Cd2SSe [R-3m] by LDA (remark: doubtful) -> mean density of states in a window of roughly ±0.2 eV centred on EF 0.167 states/eV per atom
Ba4SbNbS8 [C2/m], -2.4% uniaxial strain along [010] by PBE (remark: doubtful: the k-mesh, or the interpolation on it, may be too coarse) -> average nearest-neighbor distance 2.672 angstrom, minimum distance from Ba to its nearest neighbors 3.023 angstrom, distance from barium to the furthest atom in its first coordination sphere 3.589 angstrom
CrTiCN [P4/mmm] by PBE -> mean density of states in a window of roughly ±0.2 eV centred on EF 0.710 states/eV per atom, mean magnitude of the group velocity on the Fermi surface 2.930 10⁵ m/s, electron spin polarization in an energy window around EF 41.13 %, maximum atom-resolved spin moment 1.501 Bohr magnetons
rutile SnO2 [P42/mnm] by CHGNet 0.3.0 (machine-learned potential) -> atomic volume 12.6 A^3/atom [experiment: volume 11.92 Å³/atom (diffraction)]
GaInSc2O6 [P-3m1], biaxially strained by +2% in the (0001) plane by SevenNet-0 (machine-learned potential) -> atomic volume 13.0 A^3/atom
ZrMnO2Br2 [Pmm2] by LDA+U -> net magnetization 0.00 μB/atom
MnNbSi [P-62m], biaxially strained by +3% in the (0001) plane by PET-OMat-S (machine-learned potential) -> energy difference ΔE with respect to the unstrained lattice 18.41 meV atom⁻¹, average in-plane stress (tensile positive) 7.448 GPa
SnNiCuAg [Pmm2], uniaxial strain ε = +3% along [001] by PBE -> mean density of states in a window of roughly ±0.2 eV centred on EF 0.431 states/eV per atom, energy difference ΔE with respect to the unstrained lattice 2.840 meV atom⁻¹, longitudinal stress in uniaxial tension (+) or compression (−) 1.911 GPa
Sn2Ge2P2IBr, sheet by PBEsol -> a 3.874 angstrom, cell length b 4.480 angstrom, average nearest-neighbor distance 2.601 angstrom, thickness t measured between outermost atomic centres 9.130 angstrom, minimum distance from P to its nearest neighbors 2.386 angstrom, distance from phosphorus to the furthest atom in its first coordination sphere 2.698 angstrom
C14 Fe2Sc [P63/mmc], (0001)-plane biaxial strain: +2%, cell clamped out of plane by PBEsol -> average nearest-neighbor distance 2.583 angstrom, minimum distance from Sc to its nearest neighbors 2.852 angstrom, distance from scandium to the furthest atom in its first coordination sphere 3.014 angstrom
LuNi2B2C [I4/mmm], +1% biaxial strain in the (110) plane by PBE -> atomic volume 10.8 A^3/atom
MnTiSr2O6 [P4/mmm] by AM05 (remark: not the ground state; doubtful) -> mean density of states in a window of roughly ±0.2 eV centred on EF 0.115 states/eV per atom, electron spin polarization in an energy window around EF 97.80 %
GeBi2Te4, atomically thin sheet, biaxial in-plane strain ε = +3% by PBE (remark: doubtful) -> electron affinity χ 4.71 eV
cubic sodium niobate by LDA -> calculated E_gap 1.53 eV [experiment: band gap 3.29 eV (cubic perovskite)]
AlGaInSb3 [P3m1] by r2SCAN -> volumetric mass density 5.123 g/cc, average nearest-neighbor distance 2.692 angstrom, a 4.446 angstrom, unit-cell edge length c 10.92 angstrom, average Sb-site bond length (4 nearest neighbors) 2.726 angstrom
gamma-silicon nitride [Fd-3m] by r2SCAN+D4 -> static dielectric constant 11.9 [experiment: Si3N4 (amorphous): static permittivity 7.5 (298 K)]
Fe2CO [R-3m], ferromagnetic by LDA -> mean density of states in a window of roughly ±0.4 eV centred on EF 0.948 states/eV per atom, electron spin polarization in an energy window around EF -63.87 %, maximum atom-resolved spin moment 1.741 Bohr magnetons
Zn4SeTe3 [R3m], under uniaxial strain of +1.5% in the [0001] direction, other dimensions fixed by Stillinger-Weber (force field) -> energy difference ΔE with respect to the unstrained lattice 1.876 meV atom⁻¹, longitudinal stress in uniaxial tension (+) or compression (−) 1.514 GPa
B1 rubidium chloride by GW (G0W0 from LDA) -> calculated E_gap 7.75 eV [experiment: band gap 8.3 eV]
VOBr, sheet by r2SCAN -> maximum atom-resolved spin moment 1.534 Bohr magnetons
AlNiCo2 [Pmmm] by PBEsol -> net magnetization 0.65 μB/atom
Ta2NaRbO6 [P4/mmm] by SevenNet-l3i5+D3(BJ) (machine-learned potential) -> VRH shear modulus G 104.5 GPa, isotropic Young's modulus in the Voigt–Reuss–Hill (VRH) scheme 265.4 GPa, C11 420.9 GPa, C12 80.24 GPa, C13 73.29 GPa, C33 432.6 GPa
Fe3RuC4 [R3], (11-20)-plane biaxial strain: -2.25%, cell clamped out of plane by GLLB-SC (remark: doubtful) -> effective mass of electrons 1.43 m0
SnGeSi4N8 [Pm] by SevenNet-l3i5+D3(BJ) (machine-learned potential) -> heat of formation -0.76 eV/atom